Computed values

Q: What does evGW0 give for MgBeSi2N4 (P21)?
A: The theoretical band gap E_g is 7.38 eV.

Task: estimate the r2SCANh result for MnSb2O6 (P42/mnm).
Answer: theoretical band gap E_g 0.68 eV
In experiments on MnSb2O6 (P321), the band gap is 1.78 eV (nanostructure, photoacoustic spectroscopy).

Task: estimate the hybrid DFT (HSE06) result for ScGeSe3 (R-3).
Answer: theoretical band gap E_g 1.86 eV

Q: What does hybrid DFT (HSE06) give for aluminum chromium sulfide (Al2CrS4) (I222)?
A: The theoretical band gap E_g is 1.95 eV.

Q: What does hybrid DFT (HSE06) give for Tl4SnSBr4 (Pm)?
A: The theoretical band gap E_g is 1.70 eV.

Task: estimate the r2SCAN+U result for CrVO4-type TiPO4 (Cmcm).
Answer: theoretical band gap E_g 2.18 eV

Task: estimate the HSE06+D3 result for Pb2HgO2Cl2 (C2/m).
Answer: theoretical band gap E_g 3.13 eV

Task: estimate the DFT (r2SCAN) result for intermetallic Mg2Cu (Cmce) (treated as non-magnetic).
Answer: theoretical band gap E_g 0.00 eV
As measured, Mg2Cu (Fddd) has a band gap of 0 eV (metallic, no gap).

Task: estimate the DFT (r2SCAN) result for AgAsSe2 (P21/c).
Answer: theoretical band gap E_g 1.21 eV
When AgAsSe2 (rocksalt (B1), Fm-3m) is measured, the band gap is 0.9 eV.

Task: estimate the hybrid DFT (HSE06) result for copper beryllium aluminum selenide (CuBe2AlSe4) (I-42m).
Answer: theoretical band gap E_g 3.03 eV

Q: What does hybrid DFT (HSE06) give for Li2ThO3 (Cmmm)?
A: The theoretical band gap E_g is 5.03 eV.

Q: What does hybrid DFT (HSE06) give for potassium thallium iodide (KTlI2) (I4/mmm)?
A: The theoretical band gap E_g is 3.55 eV.

Task: estimate the r2SCAN0 result for magnesium hafnium fluoride (MgHfF6) (P4/mmm).
Answer: theoretical band gap E_g 8.69 eV

Task: estimate the hybrid DFT (HSE06) result for lithium nickel iron oxide (LiNi2FeO4) (P2/m).
Answer: theoretical band gap E_g 2.78 eV

Q: What does r2SCANh give for potassium copper niobium sulfide (K2CuNbS4) (Fddd)?
A: The theoretical band gap E_g is 2.41 eV.

Q: What does hybrid DFT (HSE06) give for barium copper scandium selenide (BaCuScSe3) (Cmcm)?
A: The theoretical band gap E_g is 1.48 eV.

Q: What does r2SCAN+rVV10 give for RbAu2Br6Cl (Cc)?
A: The theoretical band gap E_g is 0.89 eV.

Q: What does DFT (r2SCAN) give for Rb2C2O4 (Cmmm)?
A: The theoretical band gap E_g is 3.36 eV.

Q: What does hybrid DFT (HSE06) give for sodium titanium oxide (Na2TiO3) (C2/m)?
A: The theoretical band gap E_g is 4.99 eV.

Task: estimate the hybrid DFT (HSE06) result for PtIn2Se4 (C2/m).
Answer: theoretical band gap E_g 1.58 eV

Task: estimate the r2SCAN+rVV10 result for Te6ICl2 (Cm).
Answer: theoretical band gap E_g 0.80 eV

Q: What does hybrid DFT (HSE06) give for RbAuCl3 (P42/mnm)?
A: The theoretical band gap E_g is 0.78 eV.

Q: What does hybrid DFT (HSE06) give for Mo4As2S11 (P3)?
A: The theoretical band gap E_g is 1.66 eV.

Q: What does DFT (r2SCAN) give for cerium iridium boride (CeIr6B5) (P-6)?
A: The theoretical band gap E_g is 0.00 eV.